Computed values

With MACE-MPA-0 (machine-learned potential), we obtain for hexagonal LaCl3 (P63/m) (+1.2% biaxial strain in the (0001) plane) an E_strain of 1.004 meV per atom and a mean in-plane stress (negative in compression) of 0.475 GPa. With PET-OMat-S (machine-learned potential), we obtain for MnP-type NiSi (+4.5% shear strain between [010] and [100]) (remark: doubtful: it relaxed to a cell whose proportions differ from the given one's by over 8%) an E_strain of 9.063 meV per atom and a τ_shear of 5.304 GPa. Calculations on CsH2PO4 (P21/m, monoclinic) (-4.5% uniaxial strain along [001], other dimensions held) with PBEsol yield an E_strain of 4.018 meV per atom and a uniaxial tensile stress (negative in compression) of -2.229 GPa. Calculations on AuCs (Pm-3m, cubic) (-0.75% uniaxial strain along [111]) with LDA yield a hole effective mass m_h* harmonically averaged over directions of 0.096 mₑ, an E_strain of 0.230 meV per atom and a uniaxial tensile stress (negative in compression) of -0.282 GPa. With AM05, we obtain for Ga2Au (P-3m1, trigonal) (remark: doubtful) a ⟨v_F⟩ of 10.79 10⁵ m/s. With LDA, we obtain for InY2N3 (P-3m1, trigonal) (+2% uniaxial strain along [0001], other dimensions held) a ⟨d_NN⟩ of 2.387 Å, a distance from yttrium to the closest atom in its first coordination shell of 2.372 Å and a maximum first-shell Y–neighbour separation r_max of 2.419 Å. Calculations on delta-CsPbI3 (Pnma) with PBEsol yield a cell volume per atom of 44 Å³ per atom. Measurements on CsPbI3 (Pnma) find a volume of 47.46 Å³/atom (295 K, diffraction). With PBE0@PBE, we obtain for rock salt NaF (-2% biaxial strain in the (111) plane) a calculated lowest direct bandgap of 9.150 eV. Experiment gives unstrained NaF (Fm-3m) a band gap of 11.5 eV (approximate value).